Calculated properties

We ran PBE+D3 on sodium strontium phosphide (NaSrP) [P-62m, No. 189] and found that its mean atomic volume is 25 A^3/atom.
When Al5GaAs6 [P31m] is calculated with PET-MAD-S 1.6 (machine-learned potential), the mean atomic volume is 23 A^3/atom.
When zinc-blende SiGe [F-43m] is calculated with PBEsol, the mean atomic volume is 22 A^3/atom.
We ran PW91 on Li18Si7Ge [P3m1] and found that its mean atomic volume is 15 A^3/atom.
We ran PET-OMat-S (machine-learned potential) on 2H-AlP and found that its mean atomic volume is 21 A^3/atom.
In the lab, In2S3 (R-3c) shows a volume of 21.83 Å³/atom (diffraction). When In2S3 [R-3c] is calculated with PBE, the mean atomic volume is 23 A^3/atom.
In the lab, RuO2 (P42/mnm) shows a volume of 10.45 Å³/atom (diffraction). We ran SevenNet-0 (machine-learned potential) on RuO2 [Pa-3] and found that its mean atomic volume is 10 A^3/atom.
Experiment gives NiO (Fm-3m) a volume of 9.11 Å³/atom (diffraction). We ran PBEsol on rocksalt NiO (remark: doubtful) and found that its mean atomic volume is 9 A^3/atom.